First-principles data

Formula; Symmetry; Theory; Result; measured
K2NaBiBr6; P21/c; HSE06; theoretical smallest direct band-gap energy E_g,dir 4.31 eV; -
Cs2Ge2O3; I213; r2SCAN+rVV10; "ρ 4.92 g/cm3; formation energy ΔE_cp relative to the most competing phases 56 meV atom⁻¹; cohesive energy (E_coh) 4.22 eV atom⁻¹"; -
Li2ZnS2; P3m1; r2SCAN+rVV10; net magnetic moment μ 0.00 μ_B/atom; -
BaRu2AsP; P4/mmm; r2SCAN; theoretical energy band gap 0.00 eV; -
LiBaPt; P4/nmm; r2SCAN; net magnetic moment μ 0.00 μ_B/atom; -
orthorhombic tungsten phosphide; -; PBEsol; V/N 14.3 A^3/atom; volume 14.39 Å³/atom (diffraction)
BaHg2CdS4; I222; r2SCAN+rVV10; net magnetic moment μ 0.00 μ_B/atom; -
LaScGe; I4/mmm; r2SCAN; "ρ 5.45 g/cm3; formation energy ΔE_cp relative to the most competing phases -39 meV atom⁻¹; DOS(E_F) 0.51 per eV per atom"; -